Simulation summary

Crystal; Space group; System; Functional; Remark; Result; observed
AgCuZnSnTe4; I-4; no spin; r2SCAN meta-GGA; -; E_form -0.28 eV/atom; -
CaNb15N16; Fmm2; -; r2SCAN meta-GGA; -; theoretical VBM–CBM gap 0.00 eV; -
AuGe32Si31; P-43m; (111) facet; r2SCAN meta-GGA; -; E_surf 1.36 J m⁻²; -
GeNb2O6; C2/c; -; r2SCAN meta-GGA; -; average volume per atom 12.7 Å^3/atom; -
ReNi; Pm-3m; -; r2SCAN meta-GGA; -; "majority-minus-minority spin polarisation of the current 0.00 %; ħω_p (minimum over directions) 7.08 eV; ħω_p (largest principal component) 7.08 eV; resistivity scaling figure of merit ρ_0 × λ 4.4 10⁻¹⁶ Ω m²; ρλ along the best axis 4.4 10⁻¹⁶ Ω m²; product of bulk resistivity and mean free path along the least favourable axis 4.4 10⁻¹⁶ Ω m²"; -
Mg2AsN3; Cmc21; -; r²SCAN+rVV10; -; "mass per unit volume 3.85 g/cm³; energy relative to the most stable decomposition products -160 meV atom⁻¹; atomization energy per atom 4.22 eV/atom"; -
ScWSi; Pnma; (101) facet; r2SCAN meta-GGA; -; "meta-GGA (r2SCAN) adsorption energy for *O -3.31 eV; meta-GGA (r2SCAN) adsorption energy for *C 1.14 eV; r²SCAN adsorption energy difference ΔE_C* − ΔE_O* 4.45 eV"; -
Na3Co(CO3)(PO4) (sodium cobalt carbonophosphate); P21/m; -; r²SCAN+U; -; E_form -2.12 eV/atom; -
Cs2AgVS4; Fddd; -; r²SCAN+rVV10; -; "equilibrium crystal shape (ECS) flatness 1.03; area fraction of the dominant facet family in the Wulff shape 36 %; average surface energy γ_avg of the Wulff particle 0.27 J m⁻²; formation energy E_f of 5 nm NPs -1.091 eV/atom"; -
SmPd3S4; Pm-3n; (211) facet; r2SCAN meta-GGA; -; E_surf 0.80 J m⁻²; -
Ba2GeP2; P21/c; (11-1) facet; r2SCAN meta-GGA; -; E_surf 0.50 J m⁻²; -
LiMoS2; P-1; neutral Mo vacancy, Mo-rich; r²SCAN+rVV10; -; E_form 2.66 eV; -
Mn3Ni2RhP3; Amm2; -; r2SCAN meta-GGA; -; "maximum on-site magnetic moment 3.61 Bohr magnetons; saturation magnetization 0.00 T; unsigned degree of spin polarisation at E_F 0.00 %; magnetic energy difference ΔE = E_other − E_FM (lowest-energy other order) -20 meV per magnetic atom"; -
HgPt2S3; R-3m; neutral S-site vacancy; r²SCAN+rVV10; -; total magnetic moment change ΔM upon vacancy formation 0.00 Bohr magnetons; -
Sc4ZrO; C2/c; -; r²SCAN+rVV10; -; E_form -1.07 eV/atom; -
GdPaAs2; P4/mmm; -; r2SCAN meta-GGA; -; "maximum on-site magnetic moment 7.05 Bohr magnetons; saturation magnetization 0.00 T; unsigned degree of spin polarisation at E_F 0.00 %; magnetic energy difference ΔE = E_other − E_FM (lowest-energy other order) -21 meV per magnetic atom"; -
ZnBeGe2N4; Pc; (010) facet; r2SCAN meta-GGA; -; molecular H2 adsorption energy (DFT, r2SCAN) -0.08 eV; -
Na3As-type trisodium antimonide; -; -; r²SCAN+rVV10; -; E_form -0.56 eV/atom; formation enthalpy -219.5 kJ/mol (298 K)
Ta3Se2; I4/mmm; -; rev-vdW-DF2; -; average volume per atom 19.4 Å^3/atom; -
Pd6S; P-31c; (10-11) surface; RPBE; -; workfunction 4.54 eV; -
Zr5CuIn3; P-62m; (0001) surface; DFT (PBEsol); -; E_surf 1.72 J m⁻²; -
CdIn4Sb4Se; R3m; -; HSE06 hybrid DFT; without spin-orbit coupling; theoretical VBM–CBM gap 0.30 eV; -
Ti3PtN; R-3c; -; r2SCAN meta-GGA; -; "mass per unit volume 8.60 g/cm³; energy relative to the most stable decomposition products -47 meV atom⁻¹; atomization energy per atom 6.25 eV/atom; density of states at the Fermi level 0.54 per eV per atom"; -
TlScZrSe5; Cmcm; light: sun, lifetime: 1, gap: HSE06, bands: semilocal; a photovoltaic cell's simulation (drift-diffusion, with HSE06's gap and AMSET on r²SCAN's bands); -; "solar cell efficiency 9.5 %; Voc (solar illumination) 0.50 V; J_sc/P_in under sunlight 274 mA/W; FF under sunlight 69 %"; -
C4O2N10; P21/c; -; r²SCAN+rVV10; -; "energy gain upon hole self-trapping 0.162 eV; hole polaron level depth (ε_pol − E_VBM) 0.44 eV"; -
LaBi; Fm-3m; -; DFT (PBEsol); -; "average surface energy γ_avg of the Wulff particle 0.541 J m⁻²; area fraction of the dominant facet family in the Wulff shape 100 %; equilibrium crystal shape (ECS) flatness 1; Wulff shape elongation 1; sphericity of the equilibrium crystal shape 0.81; formation energy E_f of 5 nm NPs -0.886 eV/atom"; -
Gd2NiPtO6; P21/c; -; r2SCAN meta-GGA; -; theoretical VBM–CBM gap 1.72 eV; -
monoclinic copper germanium sulphide; -; -; HSE06 hybrid DFT; -; theoretical VBM–CBM gap 1.19 eV; band gap 1.65 eV (powder, 295 K, quantum-efficiency edge)
Al2SnS4; Cccm; -; r²SCAN+rVV10; -; "mass per unit volume 3.20 g/cm³; energy relative to the most stable decomposition products 35 meV atom⁻¹; atomization energy per atom 4.34 eV/atom"; -
YInN2; Pmma; -; G0W0@r²SCAN; -; theoretical E_g^G₀W₀ 1.34 eV; -
Mg2Zr; I4/mmm; -; r2SCAN meta-GGA; -; "maximum on-site magnetic moment 0.49 Bohr magnetons; saturation magnetization 0.00 T; unsigned degree of spin polarisation at E_F 0.00 %; magnetic energy difference ΔE = E_other − E_FM (lowest-energy other order) -8 meV per magnetic atom"; -
Cs3Pt2Hg7; I4/mmm; -; r²SCAN+rVV10; -; "modulus of rigidity 9 GPa; elastic modulus 25 GPa"; -